| formula | space group | case | theory | remark | result | lab value |
|---|---|---|---|---|---|---|
| 2H-zinc monoselenide | - | neutral interstitial C atom (C_i), Zn-rich environment, 36 atoms per supercell | PET-OMat-S (machine-learned potential) | - | formation energy 5.02 eV | - |
| V2TiHfO8 | - | sheet | DFT (PBEsol) | - | mean distance to the nearest neighbour 1.960 Å; height between the outermost atoms 1.950 Å; lattice constant a 6.015 Å; lattice constant b 10.38 Å; mean distance from Ti to its 6 nearest neighbours 1.975 Å; mean distance from Hf to its 6 nearest neighbours 2.062 Å | - |
| Pt2S2SeTe | Cm | (010) surface, 5.6 Å film | DFT (LDA) | - | surface energy 1.12 J/m2 | - |
| orthorhombic tantalum(V) oxide(0 1 0) slab | Pmmn | d_slab = 19.5 Å | DFT (PBEsol) | - | electron affinity 4.75 eV | Ta2O5 (phase not stated): electron affinity = 3.3 eV |
| NaAuF4 | I4/mcm | - | DFT (LDA) | doubtful: it includes the strain energy of another functional's geometry | formation energy -1.88 eV/atom | - |
| Fe2Ni | I4/mmm | neutral Fe vacancy, 27-atom cell, Ni-rich | DFT (r2SCAN) | doubtful: it includes the strain energy of another functional's geometry | formation energy 1.82 eV | - |
| InGaNSb | P3m1 | (11-20) surface, 5.8 Å film | DFT (r2SCAN) | - | ionization potential 4.75 eV | - |
| orthorhombic PdNiGe2 | Pmn21 | - | MACE-MPA-0 (machine-learned potential) | without LO-TO splitting | highest zone-center phonon 240 cm-1 | - |
| Pt2Si | I4/mmm | neutral Si vacancy, 24-atom cell, Pt-rich | PET-OMat-S (machine-learned potential) | - | formation energy 0.11 eV | - |
| Bi6Sb2Se7S5 | - | sheet | DFT (r2SCAN) | doubtful | electron affinity 5.01 eV | - |
| PtNiGe2 | Pmn21 | - | PET-OMat-S (machine-learned potential) | - | volume 15.5 Å³/atom | - |
| tetragonal RuWO4 | P-421m | N substitutional on O (NO) (next to 2 Ru and 1 W), 1 out of 16 | DFT (r2SCAN) | - | density of states within about 0.4 eV of the Fermi level 0.224 states/eV per atom | - |
| monoclinic lithium metaniobate | C2/c | - | SCAN | doubtful: it includes the strain energy of another functional's geometry | formation energy -2.68 eV/atom | LiNbO3 (R3c): formation enthalpy = -1338 kJ/mol |
| monoclinic GaInS3(0 1 0) slab | Cm | d_slab = 7.6 Å | DFT (PBE) | - | electron affinity 4.59 eV | - |
| rocksalt indium mononitride(1 1 0) slab | Fm-3m | d_slab = 6.6 Å | revPBE | doubtful: it includes the strain energy of another functional's geometry | surface energy 1.20 J/m2 | - |
| cubic AlCoFeV | F-43m | - | PBE+rVV10L | - | density of states within about 0.2 eV of the Fermi level 0.758 states/eV per atom; mean Fermi velocity 1.756 10⁵ m/s; spin polarisation near the Fermi level 82.91 %; largest spin moment on one atom 0.573 μB | - |
| monoclinic GaAl2InSc4N8 | P2/m | - | DFT (PBEsol) | - | volume 10.5 Å³/atom | - |
| orthorhombic Si4C3Ge | Amm2 | neutral missing Si atom (VSi) (next to 4 C), 48-atom simulation cell, with respect to the elemental phases | PET-MAD-S 1.6 (machine-learned potential) | - | formation energy 3.74 eV | - |
| NaCl-type hafnium(IV) carbide(0 0 1) slab | - | d_slab = 18.4 Å | WC | - | work function 3.98 eV | HfC (Fm-3m): work function = 4.63 eV |
| wurtzite cadmium(II) selenide(10-10) slab | P63mc | d_slab = 7.5 Å | PBE+D3(BJ) | - | computed band gap 1.40 eV | bulk CdSe (P63mc): band gap = 1.7 eV (300 K) |
| trigonal MoTiN2 | P-3m1 | neutral Mo antisite on the Ti site (MoTi), 36-atom supercell | DFT (PBEsol) | - | density of states within about 0.4 eV of the Fermi level 0.311 states/eV per atom | - |
| hexagonal MoSSe | P-6m2 | As substitutional on Se (AsSe), 1 out of 8 | DFT (LDA) | doubtful | net spin moment of the cell 0.352 μB; largest spin moment on one atom 0.067 μB | - |
| monoclinic Bi4Sb4Te11Se | Pm | - | MACE-MPA-0 (machine-learned potential) | doubtful: it includes the strain energy of another functional's geometry | energy of mixing from BiSbTe3 and BiSbSe3 in the C2/m structure 6.575 meV/atom | - |
| monoclinic Ge5SiAsP5 | Cm | sheet, 1-layer-thick film | DFT (LDA) | doubtful | ionization potential 5.65 eV | - |